DFT results

ordered In₀.₅Ga₀.₂₅Al₀.₂₅As (#160) by r2SCAN → lowest Γ-point phonon frequency excluding acoustic modes (imaginary reported as negative) 39.62 cm⁻¹, directionally averaged lattice thermal conductivity κ_L at 300 K 19.20 W m⁻¹ K⁻¹, κ_lat ⊥ c at 300 K 21.17 W m⁻¹ K⁻¹, isotopically pure lattice thermal conductivity κ_pure at 300 K, averaged over x, y and z 19.28 W m⁻¹ K⁻¹
LaScAl2 (Fm-3m) by TPSS → DOS near E_F (about ±0.2 eV) 0.424 states/eV per atom, average band velocity magnitude at E_F 4.308 10⁵ m/s
rocksalt TiC (#225), -0.75% uniaxial strain along [001] by HSE06 → average volume per atom 9.9 Å^3/atom; vs measured: unstrained TiC (Fm-3m): volume 10.13 Å³/atom (diffraction)
ZrSnO₄ (#119), +2.4% biaxial strain in the (001) plane by r2SCAN → cell parameter a 4.069 angstrom, c lattice constant 10.45 angstrom, theoretical density 5.261 g cm⁻³, average nearest-neighbor distance 2.086 angstrom, shortest Zr–X distance (X in the first shell) 2.103 angstrom, maximum distance from Zr to its first-shell neighbors 2.147 angstrom
RbKF2 (R-3m) by SCAN+rVV10 → calculated E_g 6.62 eV
ordered CsPbICl₁.₅Br₀.₅ (#38), +1.8% shear strain between [100] and [001] by PBEsol (remark: without LO-TO splitting) → highest optical phonon frequency at Γ 218 cm⁻¹
Zn₆S₃Se₂Te (#156) by LDA (remark: doubtful: it includes the strain energy of another functional's geometry) → ΔH_f -0.69 eV/atom
ZrIn₂Ga (#139), at 1.5 GPa by PBEsol+SOC → DOS near E_F (about ±0.2 eV) 0.300 states/eV per atom, average band velocity magnitude at E_F 7.228 10⁵ m/s